Compound & Symmetry & Case & Method & Result & measured \\
\hline
orthorhombic ordered Na$_{0.25}$Li$_{0.75}$H & Pmmm & - & PBE & first-shell Li bond distance (max.) 2.196 Å & - \\
chalcopyrite copper indium sulfide & - & - & PBEsol0 & theoretical direct gap E$_{g}$,dir 1.719 eV & band gap 1.53 eV (chalcopyrite, single crystal, 300 K, spectroscopic ellipsometry) \\
monoclinic ordered Hf$_{0.5}$Ti$_{0.5}$O$_{2}$ & P2$_{1}$/m & - & PBEsol & cell volume per atom 10.5 Å3/atom & - \\
monoclinic GaAl$_{2}$P$_{2}$As & Cm & +3% biaxial strain in the (001) plane & SevenNet-0 (machine-learned potential) & E(ε) − E(0) 16.87 meV atom⁻¹; average in-plane normal stress (+ tensile, − compressive) 4.048 GPa & - \\
monoclinic ordered ZrTa$_{0.5}$Nb$_{0.5}$Si$_{2}$ & P2/m & +2% biaxial strain in the (100) plane & PBEsol & cell volume per atom 17.9 Å3/atom & - \\
monoclinic Ni$_{3}$Ag$_{3}$Sn$_{2}$ & Pm & - & PBEsol & minimum first-shell distance around Ni 2.505 Å; first-shell Ni bond distance (max.) 2.984 Å & - \\
tungsten ditelluride & - & two-dimensional structure, +3% biaxial strain in its plane & SCAN & theoretical direct gap E$_{g}$,dir 0.908 eV & - \\
Ge3Si7 & Cm & -1.2% uniaxial strain along [100] & PBE & effective mass of electrons 0.26 m_0 & - \\
orthorhombic KBiHf$_{2}$O$_{6}$ & Amm2 & at 8 GPa & GW (G₀W₀@PBE) & theoretical energy band gap 4.99 eV & - \\
orthorhombic CoVSi$_{2}$ & Pmmm & - & PET-OMat-S (machine-learned potential) & lowest zone-centre optic mode frequency (negative when imaginary) 134.4 1/cm & - \\
monoclinic BaMn$_{8}$P$_{4}$ & C2/m & - & PBE & formation energy per atom -0.51 eV/atom & - \\
rhombohedral CaAl$_{2}$ZrO$_{6}$ & R32 & - & PBE & effective mass of electrons 1.53 m_0 & - \\